First-principles data

ordered Cd0.5Hg0.5Se (P4/mmm) / DFT (r2SCAN) / mass per unit volume: 8.354 g/cm3 / average nearest-neighbour interatomic distance: 2.858 Å / a-axis lattice constant: 4.042 Å / lattice parameter c: 5.729 Å / average of the 6 shortest interatomic distances from the Se site: 2.860 Å
Sr2RhO4 (I4/mmm), under an applied pressure of 6 GPa / DFT-PBE / volume strain ε_V: -4.253 %
CdMg3S3Te (P3m1), ε_biax = +1% in the (0001) plane / DFT (r2SCAN) / a-axis lattice constant: 4.228 Å / lattice parameter c: 13.47 Å / mass per unit volume: 3.257 g/cm3 / average nearest-neighbour interatomic distance: 2.512 Å / shortest S nearest-neighbour distance: 2.445 Å / longest S–X distance (X = first-shell neighbor): 2.566 Å
NbRh (P4/mmm) / PET-OMat-S (machine-learned potential) / atomic volume: 16.0 Å^3/atom [experiment: volume 15.38 Å³/atom (diffraction)]
Ce2HfO6 (P-3m1) / DFT-PBEsol / atomic volume: 12.2 Å^3/atom
VSe (Cmcm) / RPBE / formation energy from the elements: -0.66 eV per atom
Li8Te3O (Pm-3m) / DFT-PBE / mass per unit volume: 3.358 g/cm3 / average nearest-neighbour interatomic distance: 2.426 Å / a-axis lattice constant: 6.079 Å / average of the 8 shortest interatomic distances from the Te site: 2.754 Å
ordered Sn0.5Ge0.5Se, sheet / rev-vdW-DF2 / a-axis lattice constant: 4.057 Å / lattice parameter b: 4.442 Å / average nearest-neighbour interatomic distance: 2.633 Å / thickness d from the bottommost to the topmost atom: 8.431 Å
Na2Ba2H3F3 (P-4m2), at 3 GPa / DFT-PBEsol / hole eff. mass (directional harmonic avg.): 1.647 m_0
FeScO2Cl2, sheet / HSEsol (remark: not the ground state) / total magnetic moment per atom: 0.83 μ_B/atom
Hg3STe2 (P3m1), +0.75% [0001] uniaxial strain / DFT-PBEsol / E_strained − E_unstrained: 0.297 meV/atom / uniaxial stress σ (positive in tension): 0.424 GPa
SnPtS4 (P-3m1) / MACE-MPA-0+D3(BJ) (machine-learned potential) / atomic volume: 20.7 Å^3/atom
GeScSb3S7 (P3m1), -3% uniaxial strain along [0001], other dimensions held / hybrid DFT (HSE06) (remark: doubtful: it includes the strain energy of another functional's geometry) / E_strained − E_unstrained: 3.689 meV/atom
BiSbI6, sheet, biaxial in-plane strain ε = +1.6% / hybrid DFT (HSE06) / calculated direct band gap: 3.061 eV
SbGa2PAs2 (Imm2) / PET-OMat-S (machine-learned potential) / lowest zone-center optical phonon frequency (negative if imaginary): 55.93 cm^-1
TiV3O8 (C2/m), under +2.25% shear between [100] and [010] / DFT-PBEsol / near-Fermi-level density of states (DOS, window half-width ≈ 0.4 eV): 0.504 states/eV per atom / spin polarization around the Fermi energy: 78.83 % / maximum local spin moment: 0.770 Bohr magnetons / E_strained − E_unstrained: 1.946 meV/atom / shear stress: 2.814 GPa
Td-TaIrTe4, ε_biax = +1% in the (001) plane / r²SCAN+D3(BJ) / E_strained − E_unstrained: 1.650 meV/atom / direction-averaged in-plane stress σ_ip (positive for tension): 0.655 GPa
WC (F-43m) / DFT (LDA) / density of states at the Fermi energy: 0.480 states/eV per atom / average v_F: 4.764 10⁵ m/s / ΔE relative to the WC-type structure: 787.0 meV/atom
příbramite (CuSbSe2) (Pnma), ε_biax = -3% in the (010) plane / HSE06+D3(BJ) / calculated direct band gap: 1.175 eV
CaCdZn (Ima2), +3% biaxial strain in the (001) plane / r²SCAN+D3(BJ) / near-Fermi-level density of states (DOS, window half-width ≈ 0.2 eV): 0.548 states/eV per atom
α-LiAlO2 (R-3m), ε_biax = +2.4% in the (0001) plane / rSCAN / atomic volume: 8.3 Å^3/atom [experiment: unstrained LiAlO2 (P41212): volume 10.43 Å³/atom (345 K, diffraction)]
RbLaTi2S6 (P4/mmm) / DFT-PBE / atomic volume: 21.9 Å^3/atom
SnSi11 (Cm), -2.25% [001] uniaxial strain / DFT-PBE / atomic volume: 21.2 Å^3/atom
Ge2ZrHfO6 (Pmm2), at 3 GPa / DFT-PBEsol / calculated band gap: 1.36 eV